Computed values

DFT (PBE) predicts that L12-ordered PdFe3 (optimized at 3 GPa from an initial P4/mmm cell) has a crystallographic density Dx of 8.943 g/cm^3, a ⟨dNN⟩ of 2.620 angstrom and a smallest separation between any palladium atom and another atom of 2.620 angstrom.

PET-OMat-S (machine-learned potential) predicts that W3Ti2 in C2/m has an atomic volume of 16.2 Å³/atom.

PET-OMAD-S (machine-learned potential) predicts that NbHf5N6 in P-3m1 (biaxially strained by +1% in the (0001) plane) has an atomic volume of 11.4 Å³/atom.

PET-MAD-S 1.6 (machine-learned potential) predicts that AgBiF4 in Cmmm has an atomic volume of 18.1 Å³/atom.

SevenNet-l3i5 (machine-learned potential) predicts that a sheet of Sb2STe2 (+1.5% in-plane biaxial strain) (remark: without LO-TO splitting) has a maximum zone-center phonon frequency (no LO-TO splitting) of 233 cm-1.

PBE+D3(BJ) predicts that SnCdO2 in P4/nmm has an atomic volume of 16.2 Å³/atom.

In experiments on NaBr (NaCl structure, Fm-3m) at ambient pressure, a = 5.977 Å (299 K). In experiments on NaBr (cubic, Fm-3m) at ambient pressure, the density is 3.203 g/cm³ (298 K). DFT (r2SCAN) predicts that rocksalt sodium bromide in Fm-3m (P = 4.5 GPa) has a lattice constant a of 5.658 angstrom, a crystallographic density Dx of 3.774 g/cm^3, a ⟨dNN⟩ of 2.829 angstrom, a smallest first-neighbour distance of sodium of 2.829 angstrom, a longest center-to-vertex distance in the Na coordination polyhedron of 2.829 angstrom and a relative change in volume ΔV/V0 of -13.24 %.

DFT (PBEsol) gives Sr2CaF6 in Immm (+1.2% biaxial strain in the (001) plane) a static relative permittivity of 8.3.

MACE-MPA-0 (machine-learned potential) predicts that FePdB in Cm has a bulk modulus K of 212 GPa.

DFT (PBE) predicts that AgLaOSe in P3m1 has an atomic volume of 24.0 Å³/atom.

DFT (PBEsol) predicts that WNbSe4 in P-6m2 (biaxially strained by -2.4% in the (0001) plane) has an electronic DOS in a window of about ±0.2 eV centered on the Fermi energy of 0.485 states/eV per atom.

Measurements on RbCl (Fm-3m) find a volume of 35.63 Å³/atom (diffraction). RPBE predicts that CsCl-type rubidium chloride has an atomic volume of 35.0 Å³/atom.